With r2SCAN meta-GGA, we obtain for trigonal CsNaCdS₂ (P3m1) a volume of 28.6 Å³ per atom. With r2SCAN meta-GGA, we obtain for orthorhombic HfAgInSn (Pmmm) a volume of 20.7 Å³ per atom. Calculations on hexagonal diamond Si (P6₃/mmc) with DFT-LDA yield a volume of 19.7 Å³ per atom. Measurements on Si (Fd-3m) find a volume of 20.02 Å³/atom (diffraction). With PET-OMat-S (machine-learned potential), we obtain for tetragonal Ti₅VAu₂ (P4̄m2) a volume of 16.3 Å³ per atom. Calculations on orthorhombic WMoSiGe₃ (Amm2) with LAK yield a volume of 14.9 Å³ per atom. With r2SCAN meta-GGA, we obtain for AlBN2 (R3m) a volume of 8.2 Å³ per atom. With HSE06 hybrid DFT, we obtain for monoclinic MnFePt₂Ni₈ (C2/m) a volume of 12.3 Å³ per atom. Calculations on tetragonal Na₂MgSbH (P4/mmm) with DFT (PBEsol) yield a volume of 19.0 Å³ per atom. With rVV10, we obtain for orthorhombic Zr₂BC (Amm2) a volume of 13.0 Å³ per atom. With CHGNet 0.3.0 (machine-learned potential), we obtain for Nb₂GaC MAX phase (ε_biax = +0.8% in the (101̄0) plane) a volume of 14.8 Å³ per atom. With optB88-vdW, we obtain for MnCo (Pmma) (+1% biaxial strain in the (001) plane) a volume of 10.4 Å³ per atom. With DFT (PBEsol), we obtain for orthorhombic Cs₂Au₂Se₃S (Amm2) a volume of 30.6 Å³ per atom. Calculations on tetragonal Cs₃RbS₂ (P4̄m2) (P = 1.5 GPa) with MS2 yield a volume of 40.2 Å³ per atom. With r2SCAN+D3(BJ), we obtain for monoclinic Zr₂Te₄SeS (Pm) a volume of 27.1 Å³ per atom. Calculations on trigonal MgCd₂Zn₃Te₆ (P3m1) with rVV10 yield a volume of 32.8 Å³ per atom. Calculations on monoclinic Ge₄S₂SeTe (C2/m) with DFT (PBEsol) yield a volume of 21.2 Å³ per atom. With MS-PBEl, we obtain for orthorhombic CaMgRh₂N₂ (Fmmm) a volume of 14.7 Å³ per atom. Calculations on tetragonal BaMn₂Sb₂ (I4/mmm) with r2SCAN meta-GGA (remark: not the ground state; doubtful: it relaxed to a cell whose proportions differ from the given one's by over 8%) yield a volume of 28.7 Å³ per atom. Calculations on MgLaNS (P4/mmm) with DFT-LDA yield a volume of 18.2 Å³ per atom. With EAM (force field), we obtain for CuPt-type PtAg a volume of 15.3 Å³ per atom. Calculations on orthorhombic Si₄C₃Ge (Pmm2) (P = 12 GPa) with SevenNet-0 (machine-learned potential) yield a volume of 11.7 Å³ per atom. With DFT-LDA, we obtain for KNa2BiBr6 (R3) a volume of 30.8 Å³ per atom. With HSE06+D3, we obtain for hexagonal N (P6₃/mmc) (P = 1.5 GPa) (remark: doubtful: two programs disagree under rVV10) a volume of 17.7 Å³ per atom. With rMS-RPBEl, we obtain for rhombohedral Ga₂AlBP₄ (R3m) a volume of 18.5 Å³ per atom. With HSE06 hybrid DFT, we obtain for tetragonal MgPt₆Sn (P4/mmm) a volume of 15.6 Å³ per atom. Calculations on monoclinic Sn₅GeAs₆ (Cm) with MACE-MPA-0+D3(BJ) (machine-learned potential) yield a volume of 27.1 Å³ per atom. With r2SCAN meta-GGA, we obtain for Cu3Ti (Fm-3m) a volume of 12.6 Å³ per atom. With MACE-MPA-0 (machine-learned potential), we obtain for cubic ZrIrCoAl (F4̄3m) a volume of 15.2 Å³ per atom. Calculations on ZnGa2SnN4 (I-4) with PET-OMAD-S+D3(BJ) (machine-learned potential) yield a volume of 12.1 Å³ per atom. With HSE06 hybrid DFT, we obtain for tetragonal Al₂NP (P4̄m2) a volume of 14.6 Å³ per atom. With r2SCAN+rVV10, we obtain for trigonal Sc₂MnIr₂Sn (P3̄m1) a volume of 17.1 Å³ per atom. Calculations on trigonal B₄P₃Sb (P3m1) (ε_[11̄00] = +0.5%, uniaxial) with GFN1-xTB (tight binding) yield a volume of 13.1 Å³ per atom.